{"formula": "CsKZnSn", "sg": "Amm2", "case": "Ba substituting for K, 1 in 8", "xc": "vdW-DF3-opt2", "remark": "doubtful: it includes the strain energy of another functional's geometry", "substitution energy [eV]": -0.2}
{"formula": "tetragonal GaNb4Ge (101)", "sg": "P4/mcc", "case": "8.0 Å film", "xc": "PET-OMAD-S (machine-learned potential)", "surface energy [J/m²]": 2.2}
{"formula": "beta-cristobalite SiO2", "sg": "I-42d", "case": "tellurium-on-silicon substitution (Te_Si), 1 in 8", "xc": "HSE06", "mean distance from the doped site to its 4 nearest neighbours [Å]": 1.946, "change in volume per atom [%]": 1.580}
{"formula": "K3WS4", "sg": "I-43m", "xc": "WC", "remark": "doubtful: it includes the strain energy of another functional's geometry", "energy of formation [eV per atom]": -1.0}
{"formula": "LaB2C2", "sg": "P4/mbm", "xc": "PET-OMat-S (machine-learned potential)", "volume [Å³ per atom]": 12, "observed": "volume 11.55 Å³/atom (diffraction)"}
{"formula": "cubic K3TeH", "sg": "Pm-3m", "case": "bismuth-on-tellurium substitution (Bi_Te), 1 in 8", "xc": "r2SCAN", "substitution energy [eV]": 2.8}
{"formula": "Ni4AgS8", "sg": "F-43m", "case": "(001) surface, 4.8 Å film", "xc": "r2SCAN", "density of states within about 0.2 eV of the Fermi level [states/eV per atom]": 0.472}
{"formula": "rhombohedral FeSc2SrO6", "sg": "R-3", "case": "neutral scandium vacancy (V_Sc), 30-atom cell", "xc": "HSE06", "density of states within about 0.4 eV of the Fermi level [states/eV per atom]": 0.000, "net spin moment of the cell [μB]": 9, "largest spin moment on one atom [μB]": 2.773}